Simulation summary

With SevenNet-0 (machine-learned potential), we obtain for BaCaTiSe4 (P4/nbm) a lowest zone-centre optic mode frequency (negative when imaginary) of 10.95 cm^-1.

With HSE06, we obtain for CuCd2GaSe4 (I-4) a ΔHf of -0.69 eV/atom.

With r2SCAN, we obtain for K2CdSiS3Te (Cm) a theoretical Eg (direct) of 2.047 eV.

With DD-PBE0, we obtain for zinc blende GaN (+1.5% uniaxial strain along [111]) a theoretical Eg (direct) of 2.873 eV. As measured, unstrained GaN (F-43m) has a band gap of 3.28 eV.

With DSH, we obtain for Cs2LaAgI6 (P-3m1) a theoretical band gap of 4.72 eV.

Calculations on ordered TaPTe0.25Se0.75 (C2) with r2SCAN yield a mass per unit volume of 9.244 g cm⁻³, a mean nearest-neighbour distance of 2.594 Å, a unit-cell parameter a of 6.104 Å, a cell length b of 12.44 Å, a c-axis lattice parameter of 6.098 Å and a ∠(a, c) of the conventional cell of 109.8 degrees.

With MS2, we obtain for ZnIr2Ga (Fm-3m) a volume per atom of 13.4 Å3/atom.

Calculations on MgAcGeBr (R-3m) (at 1.5 GPa) with r2SCAN+D3(BJ) yield a lowest zone-centre optic mode frequency (negative when imaginary) of 40.39 cm^-1.

With r2SCAN, we obtain for Sc4Y3N7 (R3m) a volume per atom of 12.8 Å3/atom.

With PET-OMat-S (machine-learned potential), we obtain for Na3Ca3P2Sb (P-62m) a stiffness matrix element C44 of 27.68 GPa, a VRH Poisson's ratio of 0.213, a vL (polycrystal) of 5.147 km/s, a transverse wave speed cT in a polycrystalline solid of 3.106 km/s and a Debye temperature ΘD from the average sound velocity of 349.8 K.

Calculations on MgCd5S2Te4 (P3m1) (at 1.5 GPa) with GW (G0W0 from r2SCAN) yield a theoretical Eg (direct) of 1.221 eV.

Calculations on MgBiO3 (R-3) (+1% biaxial strain in the (10-10) plane) with PBEsol (remark: without LO-TO splitting) yield a highest Γ-point phonon frequency of 534 cm^-1.

Calculations on WHfMo2S8 (P-6m2) with LDA+SOC yield an electronic density of states near the Fermi level (within about 0.4 eV) of 0.119 states/eV per atom.

With EAM (force field), we obtain for CuAl (P6/mmm) (on the lattice of NiAl) (remark: without LO-TO splitting) a highest Γ-point phonon frequency of 316 cm^-1.

With HSE06, we obtain for SrRu2O6 (P-31m) (-4.5% biaxial strain in the (0001) plane, other dimensions held) a theoretical Eg (direct) of 0.441 eV, a strain energy of 66.35 meV/atom and an average of the two in-plane principal stresses (tension taken as positive) of -18.31 GPa. In the lab, unstrained SrRu2O6 (P-31m) shows a band gap of 0.4 eV (single crystal, 10 K, Ru L3 RIXS).

With HSE06, we obtain for Sc2IrCu (Fm-3m) a theoretical band gap of 0.00 eV.

With PBEsol, we obtain for ordered Cd0.5Zn0.5Se0.5Te0.5 (P3m1) a lowest zone-centre optic mode frequency (negative when imaginary) of 19.71 cm^-1.

Calculations on Hg2Zn3S5 (R3m) (-1% uniaxial strain along [11-20]) with SevenNet-l3i5 (machine-learned potential) yield a lowest zone-centre optic mode frequency (negative when imaginary) of 24.36 cm^-1.

With BEEF-vdW, we obtain for Au2AgZn (Pm) a volume per atom of 17.8 Å3/atom.

Calculations on In2Sn (C2/m) with PBEsol yield a lowest zone-centre optic mode frequency (negative when imaginary) of 45.26 cm^-1.

Calculations on TaPd6In (P4/mmm) with r2SCAN yield a ΔHf of -0.54 eV/atom.

Calculations on HfTiSi4C6 (Cm) with HSE06 yield a volume per atom of 11.6 Å3/atom.

With r2SCAN, we obtain for SrCu2GeSi (I4mm) a (ρλ)_c of 10.32 10⁻¹⁶ Ω m².

With MACE-MPA-0 (machine-learned potential), we obtain for Pb3Ge2HgTe6 (C2/m) a volume per atom of 31.5 Å3/atom.

With r2SCAN, we obtain for MgRhAgGa (F-43m) an electronic density of states near the Fermi level (within about 0.2 eV) of 0.434 states/eV per atom, a ⟨vF⟩ of 7.628 10⁵ m/s, a direction-averaged Drude plasma frequency of 7.070 eV and a ρ × λ (directional average) of 8.526 10⁻¹⁶ Ω m².

Calculations on HgCd3S2Se2 (R3m) with HSE06 yield a lowest zone-centre optic mode frequency (negative when imaginary) of 25.00 cm^-1.

With HSEsol, we obtain for ordered Cs0.75K0.25H (Cmmm) (remark: doubtful) a mh* (harmonic average over directions) of 0.666 m0.

Calculations on SnPbS2 (Pm) with r2SCAN+rVV10 yield a volume per atom of 25.0 Å3/atom.

With r2SCAN, we obtain for In3AlSb2Te6 (C2/m) a bulk elastic modulus of 32 GPa.

With TM, we obtain for Cu3VS4 (P-43m) a ΔHf of -0.42 eV/atom.

Calculations on CdHgSTe (Pmm2) (+1.6% biaxial strain in the (001) plane, other dimensions held) with GAM (remark: without LO-TO splitting) yield a highest Γ-point phonon frequency of 215 cm^-1.

Calculations on LiNiBr4 (I-4) with HSE06 (remark: not the ground state) yield a maximum local spin moment of 1.824 μ_B.